First-principles data

DFT (PBEsol) run on In7PAs6 (R3m) finished: B0 = 57 GPa
r2SCAN meta-GGA run on Al6Ge5 (R-3c) finished: lattice parameter a = 11.46 Å, cell parameter along the c axis = 11.67 Å, mass density = 3.942 g/cm^3, mean nearest-neighbor separation = 2.509 Å
OFR2 run on LiSO3F (C2/m), under biaxial strain of -0.75% in the (001) plane finished: theoretical lowest direct bandgap = 6.164 eV
DFT (PBEsol) run on Sc2PtPd (P4/mmm) finished: formation energy per atom = -1.1 eV/atom
WC run on YSc2InN4 (Cmmm), ε_biax = +1% in the (001) plane, all other strains zero finished: total energy per atom referenced to zero strain = 3.050 meV per atom, average in-plane stress (σxx + σyy)/2 (tensile > 0) = 4.410 GPa
LAK run on Ba3Mg3AsP2H3 (R3) finished: theoretical lowest direct bandgap = 2.815 eV
SCAN run on Al2BN2P (Imm2) finished: reciprocal of the direction-averaged inverse hole effective mass = 0.463 m0
MEAM (force field) run on MoPt2-type VNi2, uniaxial strain ε = +1% along [001] (remark: doubtful: it relaxed to a cell whose proportions differ from the given one's by over 8%; without LO-TO splitting) finished: maximum zone-center phonon frequency (no LO-TO splitting) = 391 cm^-1
PET-OMAD-S (machine-learned potential) run on tetragonal scheelite BiVO4 finished: volume = 13 A^3/atom; vs observed: BiVO4 (Pbcn): volume 13.51 Å³/atom (diffraction)
SG4 run on PdInSb (Fmmm) finished: volume = 20 A^3/atom
HSE12s+SOC run on Sc2HfCu (P4/mmm), uniaxial strain ε = -0.5% along [001] finished: volume = 21 A^3/atom
HSE06 hybrid DFT run on ordered Ga0.25Al0.75P0.75Sb0.25 (Cm), uniaxial strain ε = -1% along [010] finished: lowest q = 0 optical phonon frequency ν_opt (minus sign if imaginary) = 65.38 cm^-1
DFT (PBEsol) run on TaZr3CN3 (Pmm2) finished: B0 = 280 GPa
HSE06 hybrid DFT run on TaVGa2 (Amm2) (remark: without LO-TO splitting) finished: maximum zone-center phonon frequency (no LO-TO splitting) = 313 cm^-1
DFT (PBEsol) run on LuPb (Cmcm) finished: volume = 27 A^3/atom
r2SCAN+D3(BJ) run on IO2F (Cc) (remark: doubtful: it relaxed to a cell whose proportions differ from the given one's by over 8%) finished: lowest q = 0 optical phonon frequency ν_opt (minus sign if imaginary) = 90.50 cm^-1
HSEsol run on PdCu4Sn (F-43m) finished: average DOS within approximately ±0.2 eV of the Fermi level = 0.404 states/eV per atom
DFT-LDA run on Ca2RhAuN (P4/mmm) finished: theoretical E_gap = 0.0 eV
PET-OMat-S (machine-learned potential) run on WNi6Zn (P4/mmm) finished: lowest q = 0 optical phonon frequency ν_opt (minus sign if imaginary) = 127.6 cm^-1
MS-PBEl run on ordered Cd0.5Mg0.5S0.5Se0.5 (R3m), under biaxial strain of -1.5% in the (0001) plane finished: volume = 26 A^3/atom
HSE06 hybrid DFT run on Mg2Cd4TeSSe4 (C2/m) finished: theoretical lowest direct bandgap = 0.422 eV
PET-MAD-S 1.6 (machine-learned potential) run on ordered In0.5GaAl0.5NSb (Pm) finished: formation energy per atom = -0.2 eV/atom
DFT-LDA run on RePt3 (I4/mmm) (remark: without LO-TO splitting) finished: maximum zone-center phonon frequency (no LO-TO splitting) = 195 cm^-1
DFT (PBEsol) run on pyrite-type GeN2, under biaxial strain of +1.5% in the (001) plane finished: total energy per atom referenced to zero strain = 6.654 meV per atom, average in-plane stress (σxx + σyy)/2 (tensile > 0) = 7.987 GPa